First-principles data

1. α-lithium oxide, +4.5% strain along [001], no Poisson relaxation: DSH calculated smallest direct gap 8.903 eV
2. BiOF (bismuth oxyfluoride) (R3̄m, rhombohedral): DFT-r2SCAN calculated smallest direct gap 3.636 eV [expt.: BiOF (P4/nmm): band gap 3.64 eV]
3. Ga2ZnSnN4 (Pm): HSEsol calculated smallest direct gap 1.448 eV
4. InAlAsBi (P4̄m2, tetragonal), at the lattice parameters of InAlAsSb: M08-HX calculated smallest direct gap 2.302 eV
5. YZr₂NbO₈ (I4̄, tetragonal), at the lattice parameters of LaZr₂NbO₈: r²SCANh calculated smallest direct gap 4.956 eV
6. Mg₂Si (magnesium silicide) (Fm3̄m, cubic), (001) in-plane biaxial strain of +1%: AK13 calculated smallest direct gap 2.826 eV [expt.: unstrained Mg2Si (fluorite, Fm-3m): smallest direct gap 2.1 eV (Γ15 to Γ1 transition, from optical spectra)]
7. SrSiSO₆ (P312, trigonal): DSH calculated smallest direct gap 8.748 eV
8. CdSbO₂F (P2₁/m, monoclinic): rVV10 calculated smallest direct gap 2.127 eV
9. Al₂PSb (R3m, rhombohedral): DFT-PBEsol calculated smallest direct gap 0.518 eV
10. Al₅PAs₂Sb₂ (Imm2, orthorhombic): DFT-HSE06 calculated smallest direct gap 1.604 eV
11. Au₂MgSiO₄ (C2/m, monoclinic): optB88-vdW calculated smallest direct gap 0.589 eV
12. NaTlS (P3m1): DFT-HSE06 calculated smallest direct gap 2.226 eV, hole mass (harmonic mean over directions) 0.786 m_e, shear modulus (Hill average) 4.86 GPa, Young's modulus (Hill average) 12.53 GPa, elastic constant C11 26.32 GPa, elastic constant C12 6.60 GPa
13. KCoSe₂ (R3m, rhombohedral): WC calculated smallest direct gap 0.624 eV
14. C4S6 (P21/c): DFT (LDA) calculated smallest direct gap 1.393 eV
15. YAlN₂ (P3m1, trigonal), (101̄0) in-plane biaxial strain of -1.5%: DFT-HSE06 calculated smallest direct gap 3.569 eV
16. LaF2I (R-3m): PBEsol+D3 calculated smallest direct gap 2.987 eV
17. CuZn₂GaTe₄ (I4̄2m, tetragonal), (100) in-plane biaxial strain of +1.6%: Hartree-Fock calculated smallest direct gap 7.285 eV
18. Sc₂InAlN₄ (P4mm, tetragonal), (001) in-plane biaxial strain of +1.5%: DFT-HSE06 calculated smallest direct gap 1.487 eV, energy relative to the unstrained cell 5.188 meV/atom, mean in-plane stress, positive in tension 5.115 GPa
19. 2H-WSe2 (P63/mmc), +2.25% shear strain between [1-100] and [11-20]: rev-vdW-DF2 calculated smallest direct gap 1.514 eV [expt.: unstrained WSe2 (P63/mmc): smallest direct gap 1.69 eV (0 K, reflectance of the A exciton)]
20. WMo₂Se₂Te₄ (P6̄m2, hexagonal), (0001) in-plane biaxial strain of -1.5%: mBEEF calculated smallest direct gap 0.716 eV
21. GaAl₅Sb₃As₃ (P3m1, trigonal): DFT-HSE06 calculated smallest direct gap 0.556 eV
22. Ca4MgSe5 (R-3m): rVV10 calculated smallest direct gap 2.716 eV
23. rhombohedral potassium niobate (R3m, rhombohedral), under +3% shear between [112̄0] and [11̄00]: optB86b-vdW calculated smallest direct gap 2.629 eV
24. MnAlGe (manganese aluminum germanide) (Pnma, orthorhombic), at the lattice parameters of MnAlSi: DFT-HSE06 calculated smallest direct gap 2.148 eV
25. MgPb₂SSe₂ (P3̄m1, trigonal): HSE12s calculated smallest direct gap 1.107 eV
26. stannite Cu2HgSiTe4 (I-42m), +3% biaxial strain in the (110) plane, other dimensions held: HISS+SOC calculated smallest direct gap 0.801 eV, energy relative to the unstrained cell 18.50 meV/atom, mean in-plane stress, positive in tension 3.303 GPa
27. K₂LiYI₆ (Fm3̄m, cubic): DFT-HSE06 calculated smallest direct gap 4.016 eV
28. MgCd3O4 (Pmmm): HSEsol calculated smallest direct gap 1.433 eV
29. RaAuSF (P4/nmm): SCAN calculated smallest direct gap 0.582 eV
30. Ca₂AlTaO₆ (Fm3̄m, cubic), at the lattice parameters of Sr₂AlTaO₆: DFT (LDA) calculated smallest direct gap 3.465 eV
31. W₃MoS₃Se₅ (P3m1, trigonal), (0001)-plane biaxial strain: +2%, cell clamped out of plane: HSE06+D3(BJ) calculated smallest direct gap 1.067 eV
32. AlGaSe₅ (I4̄, tetragonal): DFT-HSE06 calculated smallest direct gap 2.467 eV